Calculated properties

We ran r2SCAN meta-GGA on Sr4SeTe3 in Cmmm (+2.4% uniaxial strain along [100]) and found that its volume is 36.4 Å3/atom.
We ran SevenNet-l3i5 (machine-learned potential) on tetragonal rubidium mercury tin selenide Rb2HgSnSe4 in I-42m and found that its volume is 32.6 Å3/atom.
We ran DFT (PBEsol) on tetragonal tantalum silicide Ta7Si in I4/mmm and found that its volume is 17.2 Å3/atom.
When fergusonite NbLuO4 (-1% uniaxial strain along [010]) is calculated with DFT (PBEsol), the volume is 11.6 Å3/atom.
When trigonal intermetallic Ba2Li6In in P-3m1 (+1.5% uniaxial strain along [0001]) is calculated with HSE06 hybrid DFT, the volume is 29.5 Å3/atom.
When tetragonal intermetallic Ta2Cu3 in I4/mmm is calculated with OFR2, the volume is 14.0 Å3/atom.
When trigonal Pb6SSe4Te in P3m1 (-2.4% biaxial strain in the (0001) plane) is calculated with HSE06 hybrid DFT, the volume is 28.9 Å3/atom.
When orthorhombic intermetallic ScCoZn in Imma (+2% biaxial strain in the (100) plane) is calculated with DFT (PBEsol), the volume is 14.6 Å3/atom.
We ran DFT (PBEsol) on tetragonal copper indium selenide CuInSe2 in P-4m2 and found that its volume is 24.1 Å3/atom. When CuInSe2 (I-42d) is measured, the volume is 24.26 Å³/atom (diffraction).
We ran PET-OMat-S+D3(BJ) (machine-learned potential) on Ba2MgUO6 in Fm-3m and found that its volume is 14.9 Å3/atom.
When Lu3In5 in Cmmm is calculated with MACE-MPA-0 (machine-learned potential), the volume is 25.0 Å3/atom.
When monoclinic tin manganese telluride Sn2MnTe4 in C2/m (spins parallel) is calculated with SOGGA, the volume is 28.1 Å3/atom.
We ran SevenNet-l3i5 (machine-learned potential) on tetragonal intermetallic Lu6Cu2ZnAg3 in I4mm and found that its volume is 21.4 Å3/atom.
We ran SevenNet-l3i5 (machine-learned potential) on RuCoNiAl3 in P3m1 and found that its volume is 12.4 Å3/atom.
When orthorhombic intermetallic VRuCoPt in Pmmm is calculated with DFT (PBEsol), the volume is 12.7 Å3/atom.
When tetragonal calcium bismuth oxide Ca5Bi2O2 in P4/mmm is calculated with DFT (PBEsol), the volume is 23.6 Å3/atom.
We ran DFT (PBEsol) on monoclinic HgCu2SiSSe3 in Cm and found that its volume is 21.3 Å3/atom.
We ran DFT (PBEsol) on Zr2Nb2AlGa in P4/nmm and found that its volume is 18.7 Å3/atom.
When hexagonal intermetallic Y3Pd2In3 in P-62m is calculated with HSE06 hybrid DFT, the volume is 23.5 Å3/atom.
We ran r2SCAN+D3(BJ) on monoclinic C8H20AsLiO4 in C2/c (at 9 GPa) and found that its volume is 6.5 Å3/atom.
When cubic intermetallic TiPdNiGa in F-43m is calculated with MACE-MPA-0 (machine-learned potential), the volume is 14.1 Å3/atom.
We ran r2SCAN meta-GGA on Ca2MoO5 in C2 (-1.5% biaxial strain in the (001) plane) and found that its volume is 14.8 Å3/atom.
When tetragonal Pb4MgSSe4 in I4/m (at 3 GPa) is calculated with DFT (PBEsol), the volume is 25.1 Å3/atom.
When orthorhombic ordered Ga0.5Al0.5P0.5As0.5 in Pmm2 (at 6 GPa) is calculated with DFT (PBEsol), the volume is 20.1 Å3/atom.
We ran optPBE-vdW on monoclinic Ti6C3N2 in C2/m and found that its volume is 11.0 Å3/atom.
When monoclinic zirconium tungsten vanadium carbide ZrW2VC4 in C2/m is calculated with r2SCAN meta-GGA, the volume is 10.7 Å3/atom.
When orthorhombic cesium magnesium zinc arsenide CsMg2Zn2As3 in Pmmm is calculated with PET-MAD-S 1.6 (machine-learned potential), the volume is 24.9 Å3/atom.
When monoclinic intermetallic Ta5Pd in C2/m is calculated with PET-OMAD-S (machine-learned potential), the volume is 17.2 Å3/atom.
When trigonal sodium iridium fluoride Na2IrF6 in P-31m (-0.5% biaxial strain in the (0001) plane) is calculated with MACE-MPA-0 (machine-learned potential), the volume is 14.2 Å3/atom.
We ran PET-OMat-S (machine-learned potential) on CdPb2SnS4 in C2/m and found that its volume is 25.0 Å3/atom.
We ran MACE-MPA-0 (machine-learned potential) on Ba4Pt in Pm-3m and found that its volume is 53.0 Å3/atom.
When tetragonal zinc actinium oxide ZnAc2O4 in I4/mmm is calculated with r2SCAN meta-GGA, the volume is 14.9 Å3/atom.